We ran HSE06 on Bi_Te (10-fold site) in La2STe2 (Cmc2_1) (1/12 substitution) and found that its lattice constant a is 4.559 Å, its lattice constant b is 17.67 Å, its lattice constant c is 8.313 Å, its mean distance from the doped site to its 10 nearest neighbours is 3.556 Å and its change in volume per atom is 0.390 %. We ran HSE06 on YVO4 (I41/amd) and found that its lattice constant a is 7.124 Å and its lattice constant c is 6.262 Å. Experimentally, it has a = 7.1, c = 6.28 Å (powder XRD). When Pb_In in SrLa2InN (P2/m) (1/6 substitution) is calculated with r²SCAN, the lattice constant a is 5.135 Å, the lattice constant b is 5.134 Å, the lattice constant c is 5.251 Å, the mean distance from the doped site to its 12 nearest neighbours is 3.672 Å and the change in volume per atom is -0.099 %. When Hf2Zr2N3 (Cm) is calculated with PBEsol, the lattice constant a is 5.515 Å, the lattice constant b is 3.184 Å and the lattice constant c is 21.20 Å. When Cl_O (2-fold site) in ordered Ba1.5Ca0.5GeO4 (P-3m1) (1/16 substitution) is calculated with HSE06, the lattice constant a is 5.900 Å, the lattice constant c is 8.085 Å, the mean distance from the doped site to its nearest neighbour is 2.808 Å and the change in volume per atom is 7.876 %. When Si_Al in Ca5Ag2Al (Fmmm) (1/4 substitution) is calculated with r²SCAN, the lattice constant a is 11.26 Å, the lattice constant b is 11.28 Å, the lattice constant c is 14.87 Å, the mean distance from the doped site to its 10 nearest neighbours is 3.366 Å and the change in volume per atom is -1.148 %. We ran r²SCAN on NaMgCuF6 (P312) and found that its lattice constant a is 5.110 Å and its lattice constant c is 4.857 Å. When In_V in karelianite (V2O3) (1/16 substitution) is calculated with r²SCAN, the lattice constant a is 5.012 Å, the lattice constant c is 14.02 Å, the mean distance from the doped site to its 6 nearest neighbours is 2.151 Å and the change in volume per atom is 1.605 %. We ran r²SCAN on Al_Mg in CaMgCu (Pbcm) (1/8 substitution) and found that its lattice constant a is 5.775 Å, its lattice constant b is 7.877 Å, its lattice constant c is 5.963 Å, its mean distance from the doped site to its 6 nearest neighbours is 2.687 Å and its change in volume per atom is -1.583 %. We ran HSE06 on As_N in PNO (Cc) (6.25% As doping) and found that its lattice constant a is 6.697 Å, its lattice constant b is 6.715 Å, its lattice constant c is 4.636 Å, its mean distance from the doped site to its 2 nearest neighbours is 2.171 Å and its change in volume per atom is 3.074 %. When YPt5Ga2 (Fmmm) is calculated with r²SCAN, the lattice constant a is 5.817 Å, the lattice constant b is 5.815 Å, the lattice constant c is 15.13 Å, the density is 15.62 g/cm³, the mean distance to the nearest neighbour is 2.672 Å and the mean distance from Ga to its 12 nearest neighbours is 2.722 Å. We ran r2SCAN+D3(BJ) on Bi_Sn in HfSnPt2S8 (Cm) (1/4 substitution) and found that its lattice constant a is 23.41 Å, its lattice constant b is 3.604 Å, its lattice constant c is 6.126 Å, its mean distance from the doped site to its 6 nearest neighbours is 2.669 Å and its change in volume per atom is 0.632 %. We ran r²SCAN on Cu_Pt (site 2 of 2) in MgScPt4Si2 (Amm2) (1/12 substitution) and found that its lattice constant a is 6.995 Å, its lattice constant b is 3.570 Å, its lattice constant c is 9.989 Å, its mean distance from the doped site to its 3 nearest neighbours is 2.499 Å and its change in volume per atom is -0.633 %. When Se substituting for Br (6-fold site) in RbLiBr2 (P4/nmm) (1 in 16) is calculated with r²SCAN, the lattice constant a is 5.071 Å, the lattice constant c is 9.665 Å and the change in volume per atom is 0.377 %. When TiTaMo2Co12 (P-6m2) is calculated with r²SCAN, the lattice constant a is 5.061 Å and the lattice constant c is 8.130 Å. We ran r²SCAN on Mo_Hf (3-fold site) in Hf3C2Si (P6_3/mmc) (1/18 substitution) and found that its lattice constant a is 3.280 Å, its lattice constant c is 18.45 Å, its mean distance from the doped site to its 3 nearest neighbours is 2.176 Å and its change in volume per atom is -1.259 %. We ran r²SCAN on Ru_Ir in ZrIrP (P31m) (1/9 substitution) and found that its lattice constant a is 6.401 Å, its lattice constant c is 3.917 Å, its mean distance from the doped site to its 12 nearest neighbours is 2.779 Å and its change in volume per atom is -0.133 %. When Ni2Au3CuSn6 (P-31m) is calculated with r²SCAN, the lattice constant a is 7.193 Å and the lattice constant c is 5.324 Å. When CdAs2 (I4122) is calculated with r²SCAN, the lattice constant a is 8.052 Å and the lattice constant c is 4.711 Å. Measurements on it find a = 7.95, c = 4.67 Å (powder, X-ray diffraction). When Zr_Hf in Hf3AuCu2Zn3 (P31m) (1/9 substitution) is calculated with r²SCAN, the lattice constant a is 6.954 Å, the lattice constant c is 3.529 Å, the mean distance from the doped site to its 11 nearest neighbours is 2.896 Å and the change in volume per atom is 0.299 %. When W_Zr in ZrS (P4/nmm) (1/16 substitution) is calculated with r²SCAN, the lattice constant a is 3.578 Å, the lattice constant c is 5.733 Å, the mean distance from the doped site to its 6 nearest neighbours is 2.670 Å and the change in volume per atom is 1.950 %. When GeI2 (P6_3mc) is calculated with r2SCAN+rVV10, the lattice constant a is 4.221 Å and the lattice constant c is 13.82 Å. As measured, it has c = 13.33 Å (Cd(OH)Cl type (C27)). We ran r²SCAN on BaPdSn (P213) and found that its lattice constant a is 7.157 Å, its density is 6.567 g/cm³, its mean distance to the nearest neighbour is 2.828 Å and its shortest distance between two atoms is 2.592 Å. When Cl substituting for O (2-fold site) in ZnP2O4H4 (Pmma) (1 in 16) is calculated with r2SCAN+D3(BJ), the lattice constant a is 6.400 Å, the lattice constant b is 5.331 Å, the lattice constant c is 7.534 Å, the mean distance from the doped site to its nearest neighbour is 2.132 Å and the change in volume per atom is 3.932 %. We ran PBEsol on AgAsO3 (R-3) and found that its lattice constant a is 4.920 Å, its lattice constant c is 17.00 Å, its density is 6.455 g/cm³, its mean distance to the nearest neighbour is 1.948 Å and its shortest distance between two atoms is 1.847 Å. We ran r²SCAN on Ga_Al in YZn2Al2 (I4/mmm) (1/10 substitution) and found that its lattice constant a is 4.075 Å, its lattice constant c is 10.91 Å, its mean distance from the doped site to its 8 nearest neighbours is 2.721 Å and its change in volume per atom is -0.173 %. We ran r²SCAN on Mg3Ag2Al7 (R-3m) and found that its lattice constant a is 5.426 Å and its lattice constant c is 25.86 Å. We ran r²SCAN on As substituting for S in HgCdSTe (R3m) (1 in 7) and found that its lattice constant a is 4.398 Å, its lattice constant c is 21.94 Å, its mean distance from the doped site to its 4 nearest neighbours is 2.576 Å and its change in volume per atom is 0.209 %. We ran r²SCAN on W_Cr in VCr2Mn3 (P4/mmm) (1/8 substitution) and found that its lattice constant a is 2.831 Å, its lattice constant c is 8.503 Å, its mean distance from the doped site to its 8 nearest neighbours is 2.495 Å and its change in volume per atom is 1.959 %. We ran PBEsol on Fe2P-type Pt2Ge and found that its lattice constant a is 6.783 Å and its lattice constant c is 3.435 Å. Experiment gives it a = 6.683, c = 3.527 Å (Fe2P type). When Sb_Si (next to 3 Co, 5 Hf and 1 Si) in Hf3CoSi3 (C2/m) (8.33% Sb doping) is calculated with r²SCAN, the lattice constant a is 9.767 Å, the lattice constant b is 3.852 Å, the lattice constant c is 12.81 Å, the mean distance from the doped site to its 9 nearest neighbours is 2.733 Å and the change in volume per atom is 2.375 %. We ran r²SCAN on MgCo4Ge6 (I-42m) and found that its lattice constant a is 6.103 Å, its lattice constant c is 8.598 Å, its density is 7.215 g/cm³, its mean distance to the nearest neighbour is 2.340 Å and its shortest distance between two atoms is 2.278 Å.